Computed values

VCoNiSi6 (I4mm)
functional: PBE
volume per atom: 14 Å3/atom

Fe4Mn (I4/mmm)
functional: PET-OMat-S (machine-learned potential)
volume per atom: 11 Å3/atom

SiGe (P3m1)
functional: vdW-DF-cx
volume per atom: 22 Å3/atom

Mg6Sb3As (R-3m), at 4 GPa
functional: TPSS
volume per atom: 26 Å3/atom

In5Ni6Pd (Imm2)
functional: PBEsol
volume per atom: 16 Å3/atom

Ba (P6/mmm)
functional: PBEsol
remark: doubtful
volume per atom: 58 Å3/atom
experiment: Ba (Im-3m): volume 63.44 Å³/atom (300 K, diffraction)

VNb3Ti2N6 (Cm), -2% biaxial strain parallel to (001)
functional: PBE
volume per atom: 10 Å3/atom

VTi2PbO7 (P21/m)
functional: PBE+U
volume per atom: 13 Å3/atom

In2GeSiO7 (Cm)
functional: r²SCAN+D3(BJ)-ATM
volume per atom: 12 Å3/atom

Fe2Ni3 (R-3m), +1.5% biaxial strain in the (0001) plane
functional: PBEsol
volume per atom: 11 Å3/atom

Ti3Hf2C2N3 (I4/mmm), +1.6% biaxial strain in the (001) plane
functional: optB86b-vdW
volume per atom: 11 Å3/atom

barium cuprate (Pmma)
functional: PBEsol
remark: doubtful
volume per atom: 15 Å3/atom